DFT results

Cs₂SiCl₂F₄ (I4/mmm) | HSE06@PBE | theoretical E_gap 6.99 eV
InAl₂Sb₃ (P3m1) | GW (G0W0@PBE) | theoretical E_gap 1.24 eV
HfSn3S8 (R-3m) | PBE | theoretical E_gap 0.71 eV
Nb₂O₅ (Pbam), at p = 10 GPa | PW91 | theoretical E_gap 1.56 eV [experiment: Nb2O5 (phase not stated) at ambient pressure: band gap = 3.4 eV (approximate)]
ordered Hf₀.₅Ti₀.₅Se₂ (R3̄m), at p = 6 GPa | LDA | theoretical E_gap 0.00 eV
ordered Sc₀.₇₅Al₀.₂₅N (P4̄3m) | PBEsol | theoretical E_gap 2.45 eV
IrCo₅ (C2/m) | LDA (VWN) | theoretical E_gap 0.00 eV
4H-SnS₂ | PBE+D3(BJ) (remark: doubtful) | theoretical E_gap 1.00 eV [experiment: band gap = 2.22 eV (4-layer polytype, optical absorption)]